DFT results

cubic lithium bismuthide, ε_biax = +2.4% in the (001) plane; CHGNet 0.3.0 (machine-learned potential); lowest optical-branch frequency at the BZ center (negative for an imaginary mode): 58.49 cm⁻¹
ordered WSe1.25Te0.75 in P3m1; SevenNet-0+D3(BJ) (machine-learned potential); lowest optical-branch frequency at the BZ center (negative for an imaginary mode): 10.02 cm⁻¹
GeScSbS4 in I-4m2; PET-MAD-S 1.6 (machine-learned potential); lowest optical-branch frequency at the BZ center (negative for an imaginary mode): -181.9 cm⁻¹
RePtSb in F-43m; LDA (remark: doubtful); lowest optical-branch frequency at the BZ center (negative for an imaginary mode): 95.68 cm⁻¹
PdNi2 in P-3m1; PBE; lowest optical-branch frequency at the BZ center (negative for an imaginary mode): 87.49 cm⁻¹
Mg3CdHg2Te6 in Pm; SevenNet-l3i5 (machine-learned potential); lowest optical-branch frequency at the BZ center (negative for an imaginary mode): 16.19 cm⁻¹
Y2BiO2 in I4/mmm, ε_biax = -0.75% in the (001) plane; PET-OMAD-S (machine-learned potential); lowest optical-branch frequency at the BZ center (negative for an imaginary mode): 60.28 cm⁻¹
Sn3Ge3Si4 in Imm2; PET-OMAD-S (machine-learned potential); lowest optical-branch frequency at the BZ center (negative for an imaginary mode): 49.08 cm⁻¹
1T-HfS2 in P-3m1; PBE+D3(BJ); lowest optical-branch frequency at the BZ center (negative for an imaginary mode): 152.0 cm⁻¹; average electronic part of the relative permittivity: 9.034; directionally averaged long-wavelength refractive index: 3.006 [observed: electronic permittivity = 6.2 (in the basal plane), refractive index = 2.49]
ordered BaHf0.5Zr0.5O3 in P4/mmm, ε_[110] = -1%, uniaxial; PBEsol; lowest optical-branch frequency at the BZ center (negative for an imaginary mode): 77.72 cm⁻¹; average electronic part of the relative permittivity: 4.832; directionally averaged long-wavelength refractive index: 2.198
Pt5SbPb in P4/mmm; PET-MAD-S 1.6 (machine-learned potential); lowest optical-branch frequency at the BZ center (negative for an imaginary mode): 49.62 cm⁻¹
chalcopyrite CuGaSe2 in I-42d; SevenNet-l3i5 (machine-learned potential); lowest optical-branch frequency at the BZ center (negative for an imaginary mode): 59.79 cm⁻¹